DFT results

Crystal, Space group, Case, experiment, Theory, Remark, Result
Hg₂O (mercurous oxide), Pn3̄m, external pressure of 2 GPa, -, RPBE, doubtful, density of states N(E) averaged over approximately EF ± 0.2 eV 0.225 states/eV per atom
TaCrN₂ (tantalum chromium nitride), P3m1, -, -, DFT-PBE, -, density of states N(E) averaged over approximately EF ± 0.2 eV 0.476 states/eV per atom; average Fermi velocity 3.605 10⁵ m/s; spin polarization P close to the Fermi level 1.68 %; highest spin magnetic moment among all atomic sites 1.646 Bohr magnetons
WNbS₂Se₂, -, "freestanding sheet, biaxial in-plane strain ε = +1.5%", -, r2SCAN+rVV10, -, density of states N(E) averaged over approximately EF ± 0.2 eV 0.517 states/eV per atom
MnCuTe2, P-3m1, on the lattice of MnFeTe2, -, RPBE, -, density of states N(E) averaged over approximately EF ± 0.2 eV 0.346 states/eV per atom; average Fermi velocity 6.127 10⁵ m/s; spin polarization P close to the Fermi level 72.72 %; highest spin magnetic moment among all atomic sites 4.215 Bohr magnetons
VSi₄C₅, Imm2, lattice fixed to that of NbSi₄C₅, -, DFT-PBEsol, -, density of states N(E) averaged over approximately EF ± 0.2 eV 0.304 states/eV per atom; spin polarization P close to the Fermi level 89.79 %; highest spin magnetic moment among all atomic sites 0.686 Bohr magnetons
Mn₂SbAs, P6̄m2, -, -, DFT-PBE, -, density of states N(E) averaged over approximately EF ± 0.2 eV 0.571 states/eV per atom; average Fermi velocity 3.881 10⁵ m/s; spin polarization P close to the Fermi level 1.31 %; highest spin magnetic moment among all atomic sites 3.040 Bohr magnetons
AuNiO₂ (gold nickel oxide), P4̄m2, +1.2% uniaxial strain parallel to [110], -, DFT-PBEsol, -, "density of states N(E) averaged over approximately EF ± 0.2 eV 0.652 states/eV per atom; strain energy 0.219 meV per atom; uniaxial stress (+ tensile, − compressive) 0.595 GPa"
EuPd₂Sn₂ intermetallic, P4/nmm, -0.75% isotropic strain within the (100) plane, -, DFT-PBEsol, doubtful, density of states N(E) averaged over approximately EF ± 0.2 eV 1.031 states/eV per atom; spin polarization P close to the Fermi level 55.72 %
B20 nickel monosilicide, P2₁3, -, -, RPBE, -, density of states N(E) averaged over approximately EF ± 0.2 eV 0.359 states/eV per atom
Ir (iridium), -, -, "Ir (Fm-3m): product of resistivity and mean free path = 3.8 10⁻¹⁶ Ω m² (film, 295 K, by Fuchs' model, Fuchs-Sondheimer fit of resistivity against thickness)", DFT-PBEsol, -, density of states N(E) averaged over approximately EF ± 0.2 eV 0.973 states/eV per atom; average Fermi velocity 7.486 10⁵ m/s; free-carrier plasma energy averaged over all directions 10.40 eV; mean ρ0 × λ over crystal directions 3.760 10⁻¹⁶ Ω m²
Ag₂CdSn intermetallic, P3m1, +3% isotropic strain within the (101̄0) plane, -, DFT-PBE, -, density of states N(E) averaged over approximately EF ± 0.2 eV 0.350 states/eV per atom; average Fermi velocity 9.406 10⁵ m/s; average in-plane stress (tensile positive) 0.976 GPa
Co3Fe, C2/m, -, -, DFT-PBEsol, -, density of states N(E) averaged over approximately EF ± 0.2 eV 0.949 states/eV per atom; average Fermi velocity 3.003 10⁵ m/s; spin polarization P close to the Fermi level -54.84 %; highest spin magnetic moment among all atomic sites 2.440 Bohr magnetons
Si5C3Ge2, P3m1, -, -, WC, -, density of states N(E) averaged over approximately EF ± 0.2 eV 0.209 states/eV per atom
Ni₃IrGe₂Si₂, Pm, "+3% biaxial strain parallel to (001), zero out-of-plane strain", -, DFT-PBE, -, density of states N(E) averaged over approximately EF ± 0.2 eV 0.323 states/eV per atom; strain energy 25.72 meV per atom; average in-plane stress (tensile positive) 9.558 GPa
TaWTe4, -, sheet, -, DFT-PBEsol, -, density of states N(E) averaged over approximately EF ± 0.2 eV 0.660 states/eV per atom
MgDy, Pm-3m, -, "ordered moment = 6 μB (powder, for Dy, neutron diffraction)", DFT-PBEsol, -, density of states N(E) averaged over approximately EF ± 0.2 eV 8.595 states/eV per atom; average Fermi velocity 0.425 10⁵ m/s; spin polarization P close to the Fermi level -85.78 %; highest spin magnetic moment among all atomic sites 4.636 Bohr magnetons
Nb₂TiCN₂, I4mm, -0.8% uniaxial strain parallel to [001], -, DFT-PBE, -, "density of states N(E) averaged over approximately EF ± 0.2 eV 0.410 states/eV per atom; strain energy 1.246 meV per atom; uniaxial stress (+ tensile, − compressive) -4.655 GPa"
CsCl-type ZnLa, Pm3̄m, -, -, RPBE, -, density of states N(E) averaged over approximately EF ± 0.2 eV 1.121 states/eV per atom; average Fermi velocity 3.732 10⁵ m/s; free-carrier plasma energy averaged over all directions 4.404 eV; mean ρ0 × λ over crystal directions 12.47 10⁻¹⁶ Ω m²
RhCu intermetallic, Cmmm, external pressure of 6 GPa, -, DFT-PBE, -, density of states N(E) averaged over approximately EF ± 0.2 eV 1.257 states/eV per atom; average Fermi velocity 3.477 10⁵ m/s
bcc Fe, Im-3m, -, "shear modulus = 82 GPa (α, 293 K), Young's modulus = 211 GPa (electrolytic iron), C11 = 237 GPa (α, single crystal)", DFT-PBEsol, -, density of states N(E) averaged over approximately EF ± 0.2 eV 0.942 states/eV per atom; average Fermi velocity 4.125 10⁵ m/s; spin polarization P close to the Fermi level 46.59 %; modulus of rigidity (Hill average) 104.3 GPa; Hill Young's modulus EH 270.9 GPa; single-crystal elastic constant C11 322.1 GPa
HfTa3Si4, Pmm2, -, -, DFT-PBEsol, -, density of states N(E) averaged over approximately EF ± 0.2 eV 0.445 states/eV per atom
ZrNbC₂ (zirconium niobium carbide), P4/mmm, -, -, LDA+SOC, -, density of states N(E) averaged over approximately EF ± 0.2 eV 0.322 states/eV per atom; average Fermi velocity 6.544 10⁵ m/s
LiZn₄PBi₂, P4/mmm, -, -, DFT-PBEsol, doubtful, density of states N(E) averaged over approximately EF ± 0.2 eV 0.182 states/eV per atom
LuTiSeO6, P312, at 8 GPa, -, DFT-r2SCAN, "doubtful: the average over energy may be far from the value at the Fermi level itself, and can even change the other way", density of states N(E) averaged over approximately EF ± 0.2 eV 0.468 states/eV per atom